First-principles data

Experimentally, unstrained Cu2Sb (P4/nmm) has a volume of 16.28 Å³/atom (diffraction). PET-OMAD-S (machine-learned potential) predicts that cuprostibite (Cu$_2$Sb) (biaxially strained by -0.75% in the (001) plane) has a volume of 15.6 Å³ per atom.
Experimentally, BiSI (Pnma) has a smallest direct gap of 1.63 eV (room-temperature photoluminescence peak). r2SCAN+rVV10 predicts that demicheleite-(I) (BiSI) (space group Pnma) has a computed smallest direct gap of 2.087 eV.
PBEsol gives PtPdSi2 (space group Pmn21) a lattice constant a of 3.559 Å, a lattice constant b of 5.544 Å, a lattice constant c of 5.967 Å, a density of 10.09 g/cm³ and a mean distance to the nearest neighbour of 2.423 Å.
rev-vdW-DF2 predicts that W3Ta3PtAg (space group Pmmm) (-2.25% biaxial strain in the (001) plane) has a density of states within about 0.2 eV of the Fermi level of 0.836 states/eV per atom.